Simulation summary

Cu3ZnW4O16 (P1)
functional: DFT (r2SCAN)
G-modulus: 55.9 GPa
elastic modulus: 146 GPa
Poisson ratio (ν): 0.30
ρ: 7.80 g/cm^3
bulk modulus (K): 96.8 GPa
universal anisotropy factor A_U: 1.7

La6Mg23N (Fm-3m)
functional: DFT (r2SCAN)
G-modulus: 26.1 GPa
elastic modulus: 64.6 GPa
Poisson ratio (ν): 0.24
ρ: 3.07 g/cm^3
bulk modulus (K): 41.4 GPa
universal anisotropy factor A_U: 0.45

Sc5Zn4Ga (P4/mmm)
functional: DFT (r2SCAN)
G-modulus: 50.5 GPa
elastic modulus: 126 GPa
Poisson ratio (ν): 0.25
ρ: 4.99 g/cm^3
bulk modulus (K): 83.3 GPa
universal anisotropy factor A_U: 1.5

InHf2(PO4)3 (R-3c)
functional: DFT (r2SCAN)
G-modulus: 54.2 GPa
elastic modulus: 143 GPa
Poisson ratio (ν): 0.32
ρ: 4.75 g/cm^3
bulk modulus (K): 130 GPa
universal anisotropy factor A_U: 0.78

Mg6Ni16As7 (Fm-3m)
functional: DFT (r2SCAN)
G-modulus: 60.8 GPa
elastic modulus: 161 GPa
Poisson ratio (ν): 0.32
ρ: 7.16 g/cm^3
bulk modulus (K): 151 GPa
universal anisotropy factor A_U: 0.00

Ag5Ga (C2/m)
functional: DFT (r2SCAN)
G-modulus: 20.7 GPa
elastic modulus: 58.0 GPa
Poisson ratio (ν): 0.40
ρ: 9.88 g/cm^3
bulk modulus (K): 99.9 GPa
universal anisotropy factor A_U: 4.1

B2 YZn (Pm-3m)
functional: DFT (r2SCAN)
G-modulus: 37.6 GPa
elastic modulus: 94.8 GPa
Poisson ratio (ν): 0.26
ρ: 5.65 g/cm^3
bulk modulus (K): 65.6 GPa
universal anisotropy factor A_U: 0.53
measured: bulk modulus 64.2 GPa (single crystal, from single-crystal elastic constants)

NiInSb (F-43m)
functional: DFT (r2SCAN)
G-modulus: 37.7 GPa
elastic modulus: 99.7 GPa
Poisson ratio (ν): 0.32
ρ: 8.15 g/cm^3
bulk modulus (K): 93.8 GPa
universal anisotropy factor A_U: 0.12

Ta2Ge (I4/mcm)
functional: DFT (r2SCAN)
G-modulus: 97.4 GPa
elastic modulus: 254 GPa
Poisson ratio (ν): 0.30
ρ: 14.4 g/cm^3
bulk modulus (K): 214 GPa
universal anisotropy factor A_U: 0.40

YCo2AlC (Cmcm)
functional: DFT (r2SCAN)
G-modulus: 77.0 GPa
elastic modulus: 197 GPa
Poisson ratio (ν): 0.28
ρ: 6.00 g/cm^3
bulk modulus (K): 149 GPa
universal anisotropy factor A_U: 0.33

Cs3B6H12S4Br (P63mc)
functional: DFT (r2SCAN)
G-modulus: 8.4 GPa
elastic modulus: 20.7 GPa
Poisson ratio (ν): 0.24
ρ: 2.73 g/cm^3
bulk modulus (K): 13.1 GPa
universal anisotropy factor A_U: 0.06

BaIrZn3 (Pm-3m)
functional: DFT (r2SCAN)
G-modulus: 27.3 GPa
elastic modulus: 73.2 GPa
Poisson ratio (ν): 0.34
ρ: 7.56 g/cm^3
bulk modulus (K): 76.4 GPa
universal anisotropy factor A_U: 6.9

Ni5Si3 (I4cm)
functional: DFT (r2SCAN)
G-modulus: 50.3 GPa
elastic modulus: 138 GPa
Poisson ratio (ν): 0.37
ρ: 6.93 g/cm^3
bulk modulus (K): 164 GPa
universal anisotropy factor A_U: 1.7
measured: Ni5Si3 (phase not stated): Young's modulus 176.58 GPa

La2AuSn2 (C2/m)
functional: DFT (r2SCAN)
G-modulus: 35.9 GPa
elastic modulus: 91.6 GPa
Poisson ratio (ν): 0.28
ρ: 8.37 g/cm^3
bulk modulus (K): 68.4 GPa
universal anisotropy factor A_U: 0.37

La4Ag3Ga (P4/mmm)
functional: DFT (r2SCAN)
G-modulus: 18.9 GPa
elastic modulus: 50.9 GPa
Poisson ratio (ν): 0.34
ρ: 7.15 g/cm^3
bulk modulus (K): 54.4 GPa
universal anisotropy factor A_U: 0.69

CrPd4Pt3 (Immm)
functional: DFT (r2SCAN)
G-modulus: 65.9 GPa
elastic modulus: 179 GPa
Poisson ratio (ν): 0.36
ρ: 14.8 g/cm^3
bulk modulus (K): 208 GPa
universal anisotropy factor A_U: 0.60

MgAu2 (I4/mmm)
functional: DFT (r2SCAN)
G-modulus: 22.1 GPa
elastic modulus: 62.0 GPa
Poisson ratio (ν): 0.40
ρ: 13.2 g/cm^3
bulk modulus (K): 104 GPa
universal anisotropy factor A_U: 13

Er2Au2In (P4/mbm)
functional: DFT (r2SCAN)
G-modulus: 38.3 GPa
elastic modulus: 101 GPa
Poisson ratio (ν): 0.32
ρ: 12.4 g/cm^3
bulk modulus (K): 94.5 GPa
universal anisotropy factor A_U: 0.43

LaPtGe3 (I4mm)
functional: DFT (r2SCAN)
G-modulus: 42.8 GPa
elastic modulus: 113 GPa
Poisson ratio (ν): 0.32
ρ: 9.03 g/cm^3
bulk modulus (K): 105 GPa
universal anisotropy factor A_U: 0.04

Y2PtSi3 (Fmmm)
functional: DFT (r2SCAN)
G-modulus: 74.3 GPa
elastic modulus: 184 GPa
Poisson ratio (ν): 0.24
ρ: 6.49 g/cm^3
bulk modulus (K): 112 GPa
universal anisotropy factor A_U: 0.32

NiRh4Ge2 (R-3m)
functional: DFT (r2SCAN)
G-modulus: 86.3 GPa
elastic modulus: 227 GPa
Poisson ratio (ν): 0.32
ρ: 10.3 g/cm^3
bulk modulus (K): 208 GPa
universal anisotropy factor A_U: 0.04

Th3Sb4 (I-43d)
functional: r²SCAN+rVV10
G-modulus: 46.7 GPa
elastic modulus: 118 GPa
Poisson ratio (ν): 0.27
ρ: 9.39 g/cm^3
bulk modulus (K): 84.7 GPa
universal anisotropy factor A_U: 0.05

ThIrSi3 (I4mm)
functional: DFT (r2SCAN)
G-modulus: 66.0 GPa
elastic modulus: 172 GPa
Poisson ratio (ν): 0.31
ρ: 9.54 g/cm^3
bulk modulus (K): 147 GPa
universal anisotropy factor A_U: 0.06

Ba3BiFe2O8 (P-3m1)
functional: r²SCAN+U
G-modulus: 37.9 GPa
elastic modulus: 99.2 GPa
Poisson ratio (ν): 0.31
ρ: 6.11 g/cm^3
bulk modulus (K): 84.9 GPa
universal anisotropy factor A_U: 0.50

LaPdAl3 (I4mm)
functional: DFT (r2SCAN)
G-modulus: 46.8 GPa
elastic modulus: 120 GPa
Poisson ratio (ν): 0.28
ρ: 5.30 g/cm^3
bulk modulus (K): 90.3 GPa
universal anisotropy factor A_U: 0.14

Tm3Pd4Ge4 (Immm)
functional: DFT (r2SCAN)
G-modulus: 65.2 GPa
elastic modulus: 167 GPa
Poisson ratio (ν): 0.28
ρ: 10.2 g/cm^3
bulk modulus (K): 128 GPa
universal anisotropy factor A_U: 0.06

SrCaMgAl (F-43m)
functional: DFT (r2SCAN)
G-modulus: 19.8 GPa
elastic modulus: 48.7 GPa
Poisson ratio (ν): 0.23
ρ: 2.44 g/cm^3
bulk modulus (K): 29.7 GPa
universal anisotropy factor A_U: 2.4

Sr2Cu2O5 (Ima2)
functional: DFT (r2SCAN)
G-modulus: 36.9 GPa
elastic modulus: 99.2 GPa
Poisson ratio (ν): 0.34
ρ: 5.43 g/cm^3
bulk modulus (K): 105 GPa
universal anisotropy factor A_U: 2.3

Y3PdZn2 (P-3m1)
functional: DFT (r2SCAN)
G-modulus: 36.5 GPa
elastic modulus: 94.3 GPa
Poisson ratio (ν): 0.29
ρ: 6.30 g/cm^3
bulk modulus (K): 75.0 GPa
universal anisotropy factor A_U: 0.08

CaLaAsS (R3m)
functional: r²SCAN+rVV10
G-modulus: 39.3 GPa
elastic modulus: 97.3 GPa
Poisson ratio (ν): 0.24
ρ: 4.47 g/cm^3
bulk modulus (K): 61.6 GPa
universal anisotropy factor A_U: 0.29

Li6PS5I (Cc)
functional: DFT (r2SCAN)
G-modulus: 14.8 GPa
elastic modulus: 37.8 GPa
Poisson ratio (ν): 0.28
ρ: 2.28 g/cm^3
bulk modulus (K): 28.8 GPa
universal anisotropy factor A_U: 0.03

SrPd3Pt2 (P6/mmm)
functional: DFT (r2SCAN)
G-modulus: 55.3 GPa
elastic modulus: 146 GPa
Poisson ratio (ν): 0.32
ρ: 11.8 g/cm^3
bulk modulus (K): 134 GPa
universal anisotropy factor A_U: 0.31